{"formula": "4H-Ge", "sg": "P6₃/mmc, no. 194", "case": "started as P63/mmc", "xc": "DFT-PBE", "volume per atom [Å3/atom]": 24.0, "experiment": "Ge (Fd-3m): volume = 22.64 Å³/atom (298 K, diffraction)"}
{"formula": "AlB₅N₃P₃", "sg": "Amm2, no. 38", "xc": "GFN1-xTB (tight binding)", "remark": "doubtful: it relaxed to a cell whose proportions differ from the given one's by over 8%", "min. optical phonon freq. at Γ (imag. as negative) [cm⁻¹]": -264.1}
{"formula": "NaSbO₂", "sg": "P4mm, no. 99", "case": "-1% biaxial strain in the (110) plane", "xc": "DFT-PBEsol", "mean distance to the closest neighbouring atom [angstrom]": 2.135, "shortest bond length from Sb to its first coordination sphere [angstrom]": 2.086, "maximum first-shell bond length around antimony [angstrom]": 2.086}
{"formula": "TaReS₂Te₂", "sg": "Imm2, no. 44", "case": "+3% biaxial strain in the (010) plane", "xc": "SevenNet-0 (machine-learned potential)", "remark": "doubtful: it relaxed to a cell whose proportions differ from the given one's by over 8%", "energy difference ΔE with respect to the unstrained lattice [meV/atom]": 5.829, "avg. in-plane stress (+ = tension) [GPa]": 1.321}
{"formula": "CaNi2SbBi", "sg": "P4/nmm", "xc": "DFT-PBE", "total magnetic moment per atom [μB per atom]": 0.00}
{"formula": "In₂Ga₂PAs₂Sb", "sg": "Pmm2, no. 25", "case": "+0.8% uniaxial strain along [001]", "xc": "DFT-PBEsol", "volume per atom [Å3/atom]": 26.2}
{"formula": "BaSrMn₂O₆", "sg": "P-6m2, no. 187", "xc": "DFT-PBE", "remark": "doubtful: it includes the strain energy of another functional's geometry", "ΔEf [eV per atom]": -2.46}
{"formula": "MoAl₂", "sg": "I4₁/amd, no. 141", "case": "-1% biaxial strain in the (001) plane", "xc": "DFT-PBE", "lattice constant a [angstrom]": 3.860, "unit cell dimension c [angstrom]": 24.39, "calculated density [g/cc]": 5.479, "mean distance to the closest neighbouring atom [angstrom]": 2.641, "shortest bond length from Mo to its first coordination sphere [angstrom]": 2.637, "maximum first-shell bond length around molybdenum [angstrom]": 3.132}
{"formula": "MoIr", "sg": "R-3m, no. 166", "xc": "PET-OMAD-S (machine-learned potential)", "ΔEf [eV per atom]": -0.12}
{"formula": "Pb₂CoAs₂O₈", "sg": "C2/m, no. 12", "xc": "PBE+U", "lattice constant a [angstrom]": 12.03, "length of lattice vector b [angstrom]": 5.404, "unit cell dimension c [angstrom]": 6.998, "β (conventional cell) [degrees]": 107.1}
{"formula": "WN", "sg": "P6₃/mmc, no. 194", "xc": "DFT-PBEsol", "bulk modulus [GPa]": 409, "experiment": "WN (P-6m2): bulk modulus = 383 GPa"}
{"formula": "Ta₂Nb₄C₃", "sg": "C2/m, no. 12", "case": "C2/m order with 44% unlike pairs", "xc": "DFT-PBEsol", "DOS within ~0.2 eV of EF [states/eV per atom]": 0.342, "energy relative to the C2/m ordering with 50% unlike pairs [meV/atom]": -0.148}
{"formula": "Fe₂WMoO₈", "sg": "P2, no. 3", "case": "+0.8% biaxial strain in the (010) plane", "xc": "DFT-PBE", "total magnetic moment per atom [μB per atom]": 0.67}
{"formula": "PtCoO₂", "sg": "R-3m, no. 166", "case": "+3% uniaxial strain along [0001], other dimensions held", "xc": "DFT-PBEsol", "average Fermi velocity [10⁵ m/s]": 5.443, "energy difference ΔE with respect to the unstrained lattice [meV/atom]": 16.53, "uniaxial stress (tension positive) [GPa]": 17.79}
{"formula": "PtNiCu3", "sg": "P3m1", "xc": "EAM (force field)", "min. optical phonon freq. at Γ (imag. as negative) [cm⁻¹]": 81.78}
{"formula": "PdTe₂", "case": "nanosheet", "xc": "DFT-PBEsol", "remark": "without LO-TO splitting", "maximum zone-center phonon frequency (no LO-TO splitting) [cm⁻¹]": 226}
{"formula": "Re₃B", "sg": "Cmcm, no. 63", "case": "-1.5% biaxial strain in the (001) plane", "xc": "DFT-PBEsol", "volume per atom [Å3/atom]": 12.1, "experiment": "unstrained Re3B (Cmcm): volume = 12.21 Å³/atom (diffraction)"}
{"formula": "Mg₃Zn₂S₃Se₂", "sg": "Cm, no. 8", "xc": "PET-OMat-S (machine-learned potential)", "ΔEf [eV per atom]": -1.11}
{"formula": "Mg3PSb", "sg": "P3m1", "case": "at 4 GPa", "xc": "DFT-PBEsol", "remark": "doubtful", "orientationally averaged electronic relative permittivity εr,∞": 11.86, "orientationally averaged refractive index in the long-wavelength limit": 3.444}
{"formula": "TiCoCl₆", "sg": "R3, no. 146", "xc": "rVV10", "remark": "without LO-TO splitting", "maximum zone-center phonon frequency (no LO-TO splitting) [cm⁻¹]": 313}
{"formula": "MoAg", "sg": "Cmmm, no. 65", "case": "+2% biaxial strain in the (100) plane", "xc": "MACE-MPA-0 (machine-learned potential)", "remark": "without LO-TO splitting", "maximum zone-center phonon frequency (no LO-TO splitting) [cm⁻¹]": 164}
{"formula": "AgLiTe", "sg": "Pnma", "xc": "PET-OMat-S (machine-learned potential)", "ΔEf [eV per atom]": -0.50}
{"formula": "ZnGeN2", "sg": "R-3m", "xc": "PET-OMat-S (machine-learned potential)", "min. optical phonon freq. at Γ (imag. as negative) [cm⁻¹]": 87.17}
{"formula": "TiO2", "sg": "P42/mnm", "case": "on the lattice of GeO2", "xc": "DFT-PBE", "εs": 103.0, "experiment": "unstrained TiO2 (rutile, P42/mnm): static permittivity = 114"}